* C40H24S2 (P-1, triclinic), at 2 GPa: MN12-SX calculated band-gap energy 1.03 eV; vs expt.: C40H24S2 (P-1): optical gap = 1.81 eV (film, UV-vis absorption onset)
* Ba2CaMnO6 (Fm-3m, cubic): LAK total magnetic moment per atom 0.25 μ_B/atom
* Nb2GeSTe (P3m1, trigonal): PBEsol+DMFT maximum long-time d-shell magnetic moment in the paramagnetic phase 0.120 Bohr magnetons, maximum instantaneous local moment of a d shell 1.738 Bohr magnetons, quasi-particle mass in units of the bare band mass 1.114
* HgTlN3O6 (R3, rhombohedral): PBE0 calculated min. direct gap 4.407 eV
* Cu2NiSn (P4/mmm, tetragonal), -3% uniaxial deformation along [110]: GGA-PBEsol (remark: doubtful) E(ε) − E(0) 7.333 meV/atom
* TaNbSe5 (C2/m, monoclinic): SCAN (remark: doubtful: it includes the strain energy of another functional's geometry) formation energy -0.41 eV/atom
* Sr3TiGeO7 (I4mm, tetragonal), keeping the Sr3TiSnO7 lattice: GGA-PBEsol (remark: doubtful) directionally averaged hole effective mass (harmonic mean) 1.570 m₀
* Al5N3As2 (C2, monoclinic): r²SCAN+D3(BJ)-ATM+SOC average volume per atom 14.2 Å^3/atom
* La4PtZn2Pd (Pmm2, orthorhombic): PET-OMat-S (machine-learned potential) formation energy -0.64 eV/atom
* Hf2ZrSnS8 (C2/m, monoclinic): rev-vdW-DF2 average volume per atom 22.5 Å^3/atom
* Hf2Sn3S6Se4 (P3m1), at 1 GPa: r²SCAN+D3(BJ) calculated min. direct gap 1.529 eV
* CaTl2Se2O8 (R-3m): HSE calculated min. direct gap 5.633 eV
* AuAl (P21/m, monoclinic): HSE average volume per atom 17.1 Å^3/atom
* Y2AuCd (Fm-3m, cubic): PET-MAD-S 1.6 (machine-learned potential) bulk modulus B0 70 GPa
* In3ScO6 (R-3, rhombohedral): TPSS conduction-band effective mass 0.25 m₀
* AlPTe2Se2 (P1, triclinic): AM05 average volume per atom 29.8 Å^3/atom